DFT results

wurtsalt ZnZrN2 (P3m1) (+3% biaxial strain in the (0001) plane, other dimensions held) was studied in LDA, where its calculated band gap equals 2.0 eV.
Within OFR2, orthorhombic Zn₂PtO₄ (Cmmm) is found to have a calculated band gap of 1.2 eV.
tetragonal Rb₂SF₄Br₂ (I4/mmm) (on the lattice of Rb2SeF4Br2) was studied in HSE06, where its calculated band gap equals 2.2 eV.
Within r2SCAN, Sc2Ni2GeSi (P-6m2) is found to have a calculated band gap of 0.0 eV.
tetragonal PbO (I4/m) was studied in HSE06 (remark: doubtful: the k-points may have missed a band edge, or a crossing of bands), where its calculated band gap equals 2.1 eV. As measured, PbO (phase not stated) has a band gap of 2.8 eV.
monoclinic SnSTe (C2/m) (-1.6% biaxial strain in the (100) plane) was studied in LDA, where its calculated band gap equals 0.0 eV.
Within HSE06, trigonal B₄N₂PAs (P3m1) (+0.75% shear strain between [11-20] and [0001]) (remark: doubtful) is found to have a calculated band gap of 0.4 eV.
Within PBEsol0, monoclinic ordered NaGaSTe₀.₅Se₀.₅ (Pm) (on the lattice of In2Ga2S2TeSe) is found to have a calculated band gap of 2.4 eV.
monoclinic ZrTi₂O₆ (Cm) was studied in HSE06, where its calculated band gap equals 4.7 eV.
HfTaNbC3 (P3m1) (+2.4% biaxial strain in the (11-20) plane, other dimensions held) was studied in HSEsol+SOC, where its calculated band gap equals 0.0 eV.
Within revPBE0, orthorhombic ordered Sc₀.₇₅Ga₀.₂₅N (Pmmm) is found to have a calculated band gap of 2.4 eV.
Within M06-2X, tetragonal LaOBr (P4/nmm) (at 1 GPa) is found to have a calculated band gap of 7.9 eV. Experiment gives LaOBr (P4/nmm) at ambient pressure a band gap of 5.35 eV (powder, diffuse reflectance).